How well do first-principles methods describe monoclinic LiYO2 (P21/c)?

Volume. Measurements give 12.87 Å³/atom (diffraction). Calculations give 13.18 Å³/atom with DFT-PBE, 12.75 Å³/atom with DFT-PBEsol, 13.15 Å³/atom with PET-OMat-S (machine-learned potential), 12.73 Å³/atom with PET-OMAD-S (machine-learned potential), 12.84 Å³/atom with r2SCAN+rVV10, 12.96 Å³/atom with DFT-r2SCAN, 12.9 Å³/atom with the RPA on the volume (on r2SCAN's orbitals), 12.9 Å³/atom with DFT-HSE06, 13.37 Å³/atom with SevenNet-0 (machine-learned potential) and 12.8 Å³/atom with r2SCAN0.